Computed values

Task: estimate the PET-MAD-S 1.6 (machine-learned potential) result for Sn [P63/mmc, no. 194] (+0.8% isotropic strain within the (11-20) plane).
Answer: E_strain 1.086 meV per atom and ⟨σ_∥⟩ (tension positive) 0.590 GPa

Task: estimate the GW (G0W0@PBE) result for rhombohedral CsGeI3.
Answer: theoretical E_g 1.6 eV
As measured, it has a band gap of 1.74 eV (300 K, band-edge photoluminescence peak).

Q: What does r²SCAN give for MoN2Zr [R-3m, no. 166]?
A: The electronic density of states near the Fermi level (within about 0.2 eV) is 0.511 states/eV per atom.

Task: estimate the PET-MAD-S 1.6+D3(BJ) (machine-learned potential) result for B7GaN4P4 [Pmm2, no. 25].
Answer: mean atomic volume 13 Å^3/atom

Task: estimate the GGA-PBEsol result for CuHf5Sn3 [P63/mcm, no. 193] (ε_[0001] = -1.2%, uniaxial).
Answer: electronic density of states near the Fermi level (within about 0.4 eV) 0.694 states/eV per atom, E_strain 2.032 meV per atom and longitudinal stress in uniaxial tension (+) or compression (−) -2.719 GPa

Q: What does GGA-PBE give for zinc-blende ZnS [F-43m] (+1.5% biaxial strain in the (001) plane)?
A: The ρ_calc is 3.984 g cm⁻³, the average distance from each atom to its closest neighbor is 2.363 Å, the shortest S nearest-neighbour distance is 2.363 Å, the distance from S to its farthest first-shell neighbor is 2.363 Å and the out-of-plane strain normal to (001) is -1.771 %.
When unstrained ZnS (α, cubic, F-43m) is measured, the density is 4.09 g/cm³ (293 K).

Q: What does PBE+U give for EuGe2Si4C8 [Imm2]?
A: The formation energy per atom is 0.3 eV/atom.

Task: estimate the PW91 result for rock-salt PbSe [Fm-3m] (-1.6% biaxial strain in the (001) plane).
Answer: E_strain 6.788 meV per atom and ⟨σ_∥⟩ (tension positive) -2.349 GPa

Q: What does GGA-PBE give for an ultrathin sheet of Sb2Te3?
A: The electron affinity is 4.4 eV.

Q: What does GGA-PBE give for ordered Si0.5Sn0.5 [R3m, no. 160]?
A: The a-axis lattice constant is 4.249 Å, the unit-cell edge length c is 53.22 Å, the ρ_calc is 4.394 g cm⁻³, the average distance from each atom to its closest neighbor is 2.577 Å and the smallest separation between any tin atom and another atom is 2.603 Å.

Task: estimate the GGA-PBE result for GaIn2N4Sc [Cmmm, no. 65] (ε_[001] = +2.25%, uniaxial).
Answer: a-axis lattice constant 6.403 Å, b-axis lattice constant 12.82 Å, unit-cell edge length c 4.699 Å, ρ_calc 6.893 g cm⁻³, average distance from each atom to its closest neighbor 2.220 Å and shortest N nearest-neighbour distance 2.140 Å

Q: What does PBEsol+SOC give for CdHgSeTe [Pmm2, no. 25] (-3% biaxial strain in (001), no Poisson relaxation)?
A: The E_strain is 19.61 meV per atom and the ⟨σ_∥⟩ (tension positive) is -3.448 GPa.

Q: What does WC give for CdPb3Se4 [C2/m, no. 12] (+3% isotropic strain within the (100) plane)?
A: The theoretical E_g is 0.6 eV.

Task: estimate the PBE0 result for NaCl-type BrRb.
Answer: theoretical E_g 6.2 eV
In the lab, it shows a band gap of 7.2 eV (NaCl structure).

Q: What does vdW-DF-C09 give for NbS4W [Cm, no. 8] (+2.4% axial strain along [001] at fixed cross-section)?
A: The electronic density of states near the Fermi level (within about 0.2 eV) is 0.450 states/eV per atom.

Q: What does GGA-PBE give for NbO8TaV2 [Imm2, no. 44] (ε_[010] = -1.6%, uniaxial)?
A: The electronic density of states near the Fermi level (within about 0.4 eV) is 0.376 states/eV per atom, the DOS spin polarization near E_F is 93.55 %, the max. atomic spin moment m_s is 1.754 μB, the E_strain is 3.780 meV per atom and the longitudinal stress in uniaxial tension (+) or compression (−) is -6.449 GPa.